Computed values

Compound & Space group & System & experimental value & Theory & Volume [Å³ per atom] \\
\hline
L10 NiPt & P4/mmm & - & - & PBE & 13.4 \\
GdCo2GeSi & I4mm & - & - & PBE & 15.5 \\
Ta5Nb & P2/m & uniaxially strained by +1.2% along [001] & - & PET-MAD-S 1.6 (machine-learned potential) & 18.2 \\
δ-Ni2Al3 & - & - & - & r2SCAN & 13.5 \\
ordered Sc0.875In0.125N & P2/m & uniaxially strained by -3.6% along [001] & - & PBE & 11.5 \\
NbAg & Pm-3m & - & - & PBE & 18.1 \\
InGaAl2N4 & Pm & - & - & PET-OMAD-S+D3(BJ) (machine-learned potential) & 11.7 \\
BaSrNiAsO6 & P4/nmm & - & - & PET-OMat-S (machine-learned potential) & 12.6 \\
TaP & P-6m2 & ε_biax = +2.4% in the (0001) plane & - & r2SCAN & 16.3 \\
HgZnSn2O6 & R3 & ε_biax = +1.2% in the (0001) plane & - & optB88-vdW & 13.1 \\
LaPt3Ga2 & P6/mmm & ε_biax = +1% in the (0001) plane & - & PBEsol & 18.2 \\
GeSc2Se2Te2 & Imm2 & +1% uniaxial strain along [010] & - & PET-OMAD-S (machine-learned potential) & 25.6 \\
Zn2FeO3F & R-3c & - & - & PBE+U & 19.4 \\
Cu3Au-type PtNi3 & - & - & - & PET-OMat-S (machine-learned potential) & 12.1 \\
Mg & R-3m & - & Mg (P63/mmc): volume 23.79 Å³/atom (diffraction) & PBE & 22.9 \\
Ag3AuCu2Sn2 & Amm2 & - & - & PET-OMat-S (machine-learned potential) & 18.0 \\
ordered Ge0.5Si0.5O2 & I-4 & - & - & PBE & 15.7 \\
Ti5TaAl2C4 & P3m1 & - & - & PBEsol & 12.5 \\
Sr2TiBiO6 & P4/mmm & - & - & PBEsol & 13.9 \\
Nb2TiVO8 & Cm & uniaxially strained by +0.75% along [001] & - & CHGNet 0.3.0 (machine-learned potential) & 13.5 \\
TiSnSi2O8 & Pmmm & - & - & PBEsol & 9.6 \\
AgAl3 & Pm-3m & - & - & PBEsol & 16.5 \\
Mg2CeCu9 & P63/mmc & - & - & LDA & 13.6 \\
cuprite (Cu2O) & - & ε_biax = +1.2% in the (001) plane & unstrained Cu2O (Pn-3m): volume 12.97 Å³/atom (diffraction) & rigid-ion Morse (force field) & 12.9 \\
Rb4NaFeO4 & Pmmn & - & - & PBE+U & 22.9 \\
ordered W0.5Mo0.5O2 & P-6m2 & - & - & LDA & 10.8 \\
ordered Mg0.5Zn0.5O & P-4m2 & ε_biax = -1% in the (001) plane & - & LDA & 11.3 \\
Ba2PCl & R-3m & - & volume 35.15 Å³/atom (diffraction) & PBEsol & 33.9 \\
Al4TeSe2S & P3m1 & - & - & MACE-MPA-0+D3(BJ) (machine-learned potential) & 25.2 \\
ZnSiSb2 & R3m & - & - & PET-OMAD-S (machine-learned potential) & 27.3 \\
EuB6 & Pm-3m & - & volume 10.51 Å³/atom (diffraction) & r2SCAN & 10.2 \\
ordered Zr0.25Ti0.75Si2 & Amm2 & - & - & PBEsol & 14.7 \\